First-principles data

At the DFT (r2SCAN) level, Li3MoO3F3 [#146] (4.5 GPa) shows a V/N of 9.6 Å3/atom.
At the PET-OMAD-S (machine-learned potential) level, Sr3PBr3 [#221] shows a V/N of 32.8 Å3/atom.
At the rVV10 level, Pb2NH [P-3m1] shows a V/N of 18.4 Å3/atom.
According to DFT (r2SCAN), Y3GaSe2 [Immm] has a V/N of 24.7 Å3/atom.
At the MS1 level, Al3NPSb [#156] shows a V/N of 19.5 Å3/atom.
As measured, CaTeO4 (Pna21) has a volume of 16.87 Å³/atom (293 K, diffraction). According to DFT-PBEsol, CaTeO4 [P2/c] has a V/N of 13.1 Å3/atom.
According to OFR2, HfTaCN [#51] has a V/N of 11.3 Å3/atom.
At the r2SCAN+rVV10 level, intermetallic RhNi2Al3 [#164] shows a V/N of 12.3 Å3/atom.
At the r2SCAN+SOC level, Nb3W5 [P4/mmm] shows a V/N of 16.6 Å3/atom.
At the DFT (r2SCAN) level, ordered Mg0.75Zn0.25Te [#215] (ε_biax = +3% in the (111) plane) shows a V/N of 33.7 Å3/atom.
At the DFT-PBEsol level, YTeH [#194] shows a V/N of 18.9 Å3/atom.
Experiment gives unstrained Pt3In (Pm-3m) a volume of 15.86 Å³/atom (diffraction). According to HISS, L12 Pt3In [#221] (ε_biax = -0.8% in the (111) plane) has a V/N of 15.8 Å3/atom.